formula  space group  case  method  result  lab value
Ni3In  I4/mmm  -  SCAN  D(E) averaged from about 0.2 eV below to about 0.2 eV above EF 1.425 states/eV per atom; mean Fermi speed 1.798 10⁵ m/s  -
ZrW₂AlC₂  P6₃/mmc  -  r²SCAN  formation energy -0.40 eV per atom  -
SnGe3O8  C2/m  +1% uniaxial strain along [100]  GLLB-SC  CBM effective mass 0.26 mₑ  -
CuGaO2  Pna21  -1.6% uniaxial strain along [001]  GGA-PBEsol  volume per atom 11.6 A^3/atom  unstrained CuGaO2 (Pna21): volume = 11.90 Å³/atom (293 K, diffraction)